Calculations on monoclinic PtPd8Nb2 in C2/m with r²SCAN yield a free-carrier plasma frequency of 2.66 eV, a root-mean-square Fermi velocity of 2.47 ×10⁵ m/s, an electrical resistivity times electron MFP of 19.4 ×10⁻¹⁶ Ω m², a smallest principal plasma frequency of 2.41 eV, a largest principal value of ωp of 2.85 eV and a ρ0λ along the best axis of 17.8 ×10⁻¹⁶ Ω m².

With r²SCAN, we obtain for triclinic Nb2Ga10Ca9Si6O42 in P1 a NN Si–O separation of 1.60 Å, a NN Ga–O separation of 1.81 Å, a NN Nb–O separation of 1.96 Å and a NN Ca–O separation of 2.27 Å.

With r²SCAN, we obtain for monoclinic Pt4Ni3Cr2 in C2/m a mean Bader atomic volume of chromium of 9.5 Å^3, a mean Bader atomic volume of nickel of 10.7 Å^3 and a mean Bader atomic volume of platinum of 17.1 Å^3.

With HSE06, we obtain for monoclinic InSr2SbP in P2_1/m a theoretical band-gap energy (incl. SOC) of 0.00 eV.

Calculations on hexagonal Ru6Ta7B8 in P6/m with r²SCAN yield a ρλ figure of merit along the worst transport axis of 40.3 ×10⁻¹⁶ Ω m².

With r²SCAN, we obtain for Sc4TiAs5 in I4/m a free-carrier plasma frequency of 3.14 eV, a root-mean-square Fermi velocity of 5.17 ×10⁵ m/s, an electrical resistivity times electron MFP of 26.3 ×10⁻¹⁶ Ω m², a smallest principal plasma frequency of 3.05 eV, a largest principal value of ωp of 3.31 eV and a ρ0λ along the best axis of 24.2 ×10⁻¹⁶ Ω m².

With r²SCAN, we obtain for tetragonal sodium orthothiosilicate in P-42_1c a hull distance of 9 meV per atom, an atomisation energy per atom of 3.57 eV/atom and a density ρ of 2.08 g/cm3.

With r²SCAN, we obtain for monoclinic Sc4GeSeS2 in P2/m a mean Bader atomic volume of scandium of 11.1 Å^3, a mean Bader atomic volume of germanium of 29.1 Å^3, a mean Bader atomic volume of selenium of 28.4 Å^3 and a mean Bader atomic volume of sulfur of 25.9 Å^3.

Calculations on hexagonal ordered Hf0.5Ti0.5Sb0.5As0.5 in P-6m2 with r²SCAN yield an enthalpy of formation of -0.9 eV/atom.

With r2SCAN+rVV10, we obtain for Rb2ZnGeS4 in Fddd a hole effective mass along the a axis of 1.7 m_0, a b-axis hole effective mass of 2.8 m_0 and a hole effective mass along c of 14 m_0.

Calculations on triclinic Pu3CsO9 in P-1 with r2SCAN+U yield a magnetization of 0.36 T.

Measurements on C7H9N (C2/c) find a volume of 9.41 Å³/atom (150 K, diffraction). Calculations on monoclinic C7H9N in C2/c with r2SCAN+rVV10 yield a volume of 9 Å3/atom.